Calculated properties

rVV10 run on monoclinic sodium antimony disulfide finished: calculated min. direct gap = 0.79 eV; vs experiment: NaSbS2 (alloy, Fm-3m): smallest direct gap = 2.0 eV (film, optical absorption)
r2SCAN+rVV10 run on fluorite-type lutetium dihydride (Fm-3m, cubic) finished: atomic volume = 10.3 Å^3/atom; vs experiment: volume = 10.62 Å³/atom (diffraction)
PBE+D3 run on Ni3S4 (Fd-3m) (remark: D3 may have made this false) finished: spin magnetic moment of Ni = 0.00 μ_B
GGA-PBEsol run on gahnite (zinc aluminate) (remark: the highest of several) finished: νLO(Γ) = 804 cm-1
revPBE run on honeycomb sodium iridate finished: ΔHf = -1.06 eV per atom
HSE run on rhombohedral PrAlO3 (praseodymium aluminate) (R-3c, rhombohedral) (remark: of the electrons alone, at long wavelengths) finished: optical index n = 2.03, birefringence magnitude = 0.0214
vdW-DF-cx run on InAlP2 (I-42d) finished: atomic volume = 22.9 Å^3/atom
r²SCAN run on cesium silver bismuth bromide double perovskite finished: lattice parameter along the a axis = 11.341 angstrom; vs experiment: a = 11.29 Å (293 K, powder X-ray diffraction)
r2SCAN+D3 run on calomel (mercurous chloride) finished: calculated min. direct gap = 3.43 eV
PBE0 run on orthorhombic perovskite scandium aluminate finished: elastic stiffness c33 = 418 GPa, elastic stiffness c44 = 125 GPa, elastic stiffness c66 = 168 GPa
G0W0@r2SCAN, plus r2SCAN's shift by spin-orbit coupling run on BiCdO2Cl (P21/m), on the r2SCAN+rVV10 structure finished: calculated E_gap = 4.56 eV
PBE+D3 run on CsMnBr3 (P63/mmc) (remark: in its own antiferromagnetic order) finished: net magnetic moment μ = 0.00 μ_B/atom
vdW-DF2 run on rutile nickel fluoride finished: lattice parameter along the a axis = 4.774 angstrom, cell length c = 3.164 angstrom; vs experiment: a = 4.65, c = 3.083 Å (rutile)
revPBE+D3 run on monoclinic Li2In2GeS6 (Cc, monoclinic) finished: atomic volume = 21.3 Å^3/atom; vs experiment: volume = 22.29 Å³/atom (296 K, diffraction)
B3LYP run on LuMnO3 (P63cm) finished: lattice parameter along the a axis = 6.090 angstrom, cell length c = 11.432 angstrom; vs experiment: a = 6.038 Å (single crystal, 295 K, single-crystal X-ray diffraction)
HSEsol run on orthorhombic BaGd2ZnO5 (Pnma, orthorhombic) finished: spin magnetic moment of Gd = 6.87 μ_B
rVV10 run on hexagonal Bi2Ge3O9 (P6_3/m, hexagonal) finished: ΔHf = -1.60 eV per atom
LDA run on cubic RuO2 (ruthenium dioxide) (Pa-3, cubic) finished: ΔHf = -1.36 eV per atom; vs experiment: RuO2 (tetragonal, P42/mnm): formation enthalpy = -306 kJ/mol (298 K)
vdW-DF2 run on CdI2-type VCl2 (P-3m1) finished: atomic volume = 23.0 Å^3/atom
BLYP run on B2 ScCu (Pm-3m) finished: ΔHf = -0.36 eV per atom
revPBE run on hexagonal vanadium disilicide finished: compressional wave velocity vp = 8.88 km s⁻¹, transverse elastic wave velocity = 5.61 km s⁻¹, TD = 782 K; vs experiment: longitudinal speed of sound = 8.76 km/s (by ultrasonic measurement), transverse speed of sound = 5.535 km/s (ultrasonic), Debye temperature = 660 K (calorimetric, low-temperature specific heat)
B3LYP run on cubic perovskite potassium nickel trifluoride finished: atomic volume = 13.3 Å^3/atom
revPBE+D3 run on A15 triniobium aluminide (Pm-3n, cubic) finished: lattice parameter along the a axis = 5.097 angstrom; vs experiment: a = 5.187 Å (A15, pressed powder fired in helium)
LC-ωPBE run on cubic Y2O3 (Ia-3), on the r2SCAN structure finished: calculated min. direct gap = 10.98 eV; vs experiment: band gap = 5.6 eV (cubic)
r2SCAN+U run on orthorhombic europium manganite finished: K0 = 177 GPa; vs experiment: bulk modulus = 185 GPa (orthorhombic, synchrotron XRD)
rVV10 run on K2Mg(CO3)2 (R-3m) finished: G_iso = 26.8 GPa, Young's modulus (isotropic average) = 70.8 GPa, polycrystalline Poisson's ratio ν = 0.321, elastic stiffness c11 = 176 GPa, elastic stiffness c12 = 57.6 GPa, elastic stiffness c13 = 33.8 GPa
revPBE+D3 run on CdFe2O4 spinel ferrite (remark: in its own antiferromagnetic order) finished: net magnetic moment μ = 0.00 μ_B/atom
BEEF-vdW run on tetragonal Mn3Ta2O8 (I4_1/a, tetragonal) (remark: in its own antiferromagnetic order) finished: net magnetic moment μ = 0.00 μ_B/atom
r2SCAN+U run on perovskite YTiO3 finished: ΔHf = -3.60 eV per atom
RPBE run on 1:2 ordered perovskite barium magnesium niobate finished: atomic volume = 14.4 Å^3/atom; vs experiment: volume = 13.64 Å³/atom (diffraction)
GGA-PBEsol run on Cd2SiO4 (Fddd) finished: K0 = 124 GPa; vs experiment: bulk modulus = 119.5 GPa (by diffraction, on a single crystal)
HSE06+D3 run on w-aluminum nitride (remark: the highest of several in any direction) finished: νLO(Γ) = 953 cm-1; vs experiment: zone-centre LO phonon = 912 cm⁻¹ (hexagonal, single crystal, E1, infrared spectroscopy)